First-principles data

With DFT (PBEsol), we obtain for Cu₂SrTe₂ (#139) (remark: doubtful: the gap is so narrow that the bands may be inverted) an electron effective mass of 0.21 electron masses.
Calculations on InTlSeCl₆ (#82) (-2.4% [001] uniaxial strain, lateral dimensions fixed) with DFT (PBEsol) yield a calculated smallest direct gap of 2.156 eV.
Calculations on Ga₃Rh₆Zr₂Hf (#71) (pressurized to 5 GPa) with SevenNet-0 (machine-learned potential) (remark: without LO-TO splitting) yield a highest zone-center phonon of 197 cm⁻¹.
Calculations on Sr6ZrO8 (Fm-3m) with PET-OMAD-S (machine-learned potential) yield a longitudinal speed of sound in a polycrystal of 5.832 km/s, a transverse speed of sound in a polycrystal of 3.371 km/s and an elastic Debye temperature of 432.9 K.
With HSEsol, we obtain for CaMg₃ (#221) a lowest optical phonon at the zone centre (negative if imaginary) of 140.6 cm⁻¹.
With vdW-DF2, we obtain for CuCNS (#186) a formation energy of -0.05 eV per atom.
With HSE06 hybrid DFT, we obtain for CuRu₄Nb₃ (#139) a lowest optical phonon at the zone centre (negative if imaginary) of 107.4 cm⁻¹.
With HSE06 hybrid DFT, we obtain for Ga₄InAlP₄Sb₂ (#5) a formation energy of -0.35 eV per atom.
With HSE06 hybrid DFT, we obtain for Al₄CoPtRh₂ (#166) an elastic constant C13 of 113.3 GPa, an elastic constant C33 of 346.4 GPa, an elastic constant C44 of 92.93 GPa, a largest spin moment on one atom of 1.670 μB, a Poisson's ratio (Hill average) of 0.275 and a longitudinal speed of sound in a polycrystal of 6.061 km/s.
With HSE06 hybrid DFT, we obtain for InZnPS (#160) (lattice fixed to that of ZnGaPS) a calculated smallest direct gap of 1.903 eV.
Calculations on GaIn₃PAs₃ (#156) with DFT (PBEsol) yield a volume of 26.1 Å³ per atom.
Calculations on AgPtMo₅Nb (#25) with PET-MAD-S 1.6 (machine-learned potential) yield a formation energy of 0.10 eV per atom.
With evGW@r²SCAN, we obtain for GaIn₃P₂Sb₂ (#5) (+3% (100) biaxial strain) a calculated band gap of 0.57 eV.
With HSE06 hybrid DFT, we obtain for CdZnBe₂Se₄ (#82) a calculated band gap of 3.19 eV.
With DFT (PBEsol), we obtain for ordered Mg₀.₅Cd₀.₅S (#115) a mean electronic relative permittivity of 5.042, a long-wavelength refractive index (mean over directions) of 2.245 and a birefringence (extraordinary less ordinary index) of -0.017.
Calculations on PtCa₂O₄ (#74) with DFT (PBEsol) yield a hole mass (harmonic mean over directions) of 1.604 m_e, a shear modulus (Hill average) of 27.07 GPa, a Young's modulus (Hill average) of 75.34 GPa, a Poisson's ratio (Hill average) of 0.392 and a longitudinal speed of sound in a polycrystal of 5.119 km/s.
Calculations on α-MoCl₃ with LC-ωPBE yield a magnetic moment of 0.00 μB per atom.
With M06-2X, we obtain for ScAg₃Cl₆ (#148) a calculated band gap of 7.26 eV.
Calculations on ReSSe (#12) with r²SCAN+rVV10 yield a formation energy of -0.20 eV per atom.
Experiment gives ZnTe (F-43m) a volume of 28.22 Å³/atom (diffraction). Calculations on ZnTe (#136) with r2SCAN meta-GGA yield a volume of 30.1 Å³ per atom.
Calculations on Al₄C₂SSe (#82) with r2SCAN meta-GGA yield a lattice constant a of 5.099 Å, a lattice constant c of 9.740 Å, a density of 3.186 g/cm³, a mean distance to the nearest neighbour of 2.080 Å, a shortest distance from Se to its first shell of neighbours of 2.467 Å and a longest distance from Se to its first shell of neighbours of 2.467 Å.
Calculations on SnNa₂GeI₆ (#146) with EV93 yield a hole mass (harmonic mean over directions) of 0.222 m_e.
With RS-DDH, we obtain for YAlCO (R-3m) a calculated band gap of 1.32 eV.
Calculations on CuTaTi (#129) with HSE06 hybrid DFT (remark: doubtful: it includes the strain energy of another functional's geometry) yield a formation energy of -0.04 eV per atom.
Calculations on WBaF₆ (#166) with r²SCAN+SOC (remark: doubtful: the gap is so narrow that the bands may be crossed or inverted) yield a calculated band gap of 0.12 eV.
With PET-MAD-S 1.6 (machine-learned potential), we obtain for GaInPAs (#160) a formation energy of -0.39 eV per atom.
With DFT (PBEsol), we obtain for CoCaLiH₆ (#216) a formation energy of -0.50 eV per atom.
With DFT-LDA, we obtain for VS₂ (#160) a magnetic moment of 0.00 μB per atom.
Calculations on BiZr₂Sc₂Sb (#107) (lattice fixed to that of Sc₂Ti₂BiSb) with r²SCAN+rVV10 yield a density of states within about 0.2 eV of the Fermi level of 0.850 states/eV per atom.
Calculations on SrRh2Zn (R-3m) with HSE03+SOC yield a calculated band gap of 0.00 eV.
With r²SCAN+rVV10, we obtain for CuTiB (#164) a formation energy of -0.46 eV per atom.
Calculations on InBPSb (#160) (-1% uniaxial deformation along [0001]) with vdW-DF3-opt1 yield a calculated band gap of 0.51 eV.